{"compound": "Y7Sc4VN12", "space_group": "Cm, no. 8", "method": "r²SCANh", "largest atom-resolved magnetic moment [Bohr magnetons]": 1.53, "magnetic polarization J [T]": 0.00, "energy of the lowest non-ferromagnetic order relative to the ferromagnetic state [meV per magnetic atom]": -23}
{"compound": "SrCu7Mn4Ge4PSe15", "space_group": "P1, no. 1", "method": "DFT (r2SCAN)", "largest atom-resolved magnetic moment [Bohr magnetons]": 4.27, "magnetic polarization J [T]": 0.00, "energy of the lowest non-ferromagnetic order relative to the ferromagnetic state [meV per magnetic atom]": -10}
{"compound": "Co3Mn2O8", "space_group": "Imm2, no. 44", "method": "r²SCAN+U", "largest atom-resolved magnetic moment [Bohr magnetons]": 2.63, "magnetic polarization J [T]": 0.26, "energy of the lowest non-ferromagnetic order relative to the ferromagnetic state [meV per magnetic atom]": -24}
{"compound": "Fe7Al2Si4", "space_group": "P6/mmm, no. 191", "method": "DFT (r2SCAN)", "largest atom-resolved magnetic moment [Bohr magnetons]": 2.86, "magnetic polarization J [T]": 1.08, "abs(P(E_F)) [%]": 7, "energy of the lowest non-ferromagnetic order relative to the ferromagnetic state [meV per magnetic atom]": 26}
{"compound": "orthorhombic perovskite scandium chromite", "observed": "ordered moment 2.7 μB (for Cr, 1.5 K, neutron powder diffraction)", "method": "DFT (r2SCAN)", "largest atom-resolved magnetic moment [Bohr magnetons]": 2.32, "magnetic polarization J [T]": 0.00, "energy of the lowest non-ferromagnetic order relative to the ferromagnetic state [meV per magnetic atom]": -22}
{"compound": "BaLaZr3Os2SnS", "space_group": "I4/mmm, no. 139", "method": "DFT (r2SCAN)", "remark": "the magnetic order is undecided", "largest atom-resolved magnetic moment [Bohr magnetons]": 0.25, "magnetic polarization J [T]": 0.00, "abs(P(E_F)) [%]": 0.00, "energy of the lowest non-ferromagnetic order relative to the ferromagnetic state [meV per magnetic atom]": -4}
{"compound": "BaLa12Sn2TcO24", "space_group": "R-3, no. 148", "method": "DFT (r2SCAN)", "remark": "the magnetic order is undecided", "largest atom-resolved magnetic moment [Bohr magnetons]": 0.73, "magnetic polarization J [T]": 0.02, "energy of the lowest non-ferromagnetic order relative to the ferromagnetic state [meV per magnetic atom]": 0.0}
{"compound": "Cu2TiTeS2", "space_group": "P-3m1, no. 164", "method": "DFT (r2SCAN)", "remark": "the magnetic order is undecided", "largest atom-resolved magnetic moment [Bohr magnetons]": 0.63, "magnetic polarization J [T]": 0.08, "abs(P(E_F)) [%]": 74, "energy of the lowest non-ferromagnetic order relative to the ferromagnetic state [meV per magnetic atom]": 0.0}